1. AuFeO2 (space group R-3m): SevenNet-0 (machine-learned potential) atomic volume 13.0 Å^3/atom
2. ZrTaSn2S4Se4 (space group C2/m): HSE06 (remark: doubtful: it includes the strain energy of another functional's geometry) ΔE_mix vs. P-3m1 ZrSnS2Se2 and P-3m1 TaSnS2Se2 4.286 meV/atom
3. MgCdPt2O6 (space group R3): r²SCANh calculated band gap 2.05 eV
4. GaAl2BN4 (space group I-42m): PBEsol elastic stiffness c13 171.3 GPa, elastic stiffness c33 347.1 GPa, elastic stiffness c44 202.8 GPa, Poisson's ratio (Hill) 0.237, Vickers hardness (empirical model) 22.24 GPa, longitudinal wave velocity of the polycrystalline aggregate 10.05 km/s
5. NaIrSe2 (space group R-3m): GAM hole effective mass (harmonic mean over directions) 1.142 m_0
6. MgYScCo2 (space group I-4m2): PBEsol formation energy per atom -0.07 eV per atom
7. SrAl2O4 (space group C2): MS0 atomic volume 13.9 Å^3/atom [expt.: SrAl2O4 (P21): volume = 13.71 Å³/atom (diffraction)]
8. CsMg4SbBi2 (space group P4/mmm): LDA (remark: doubtful) εs 17.0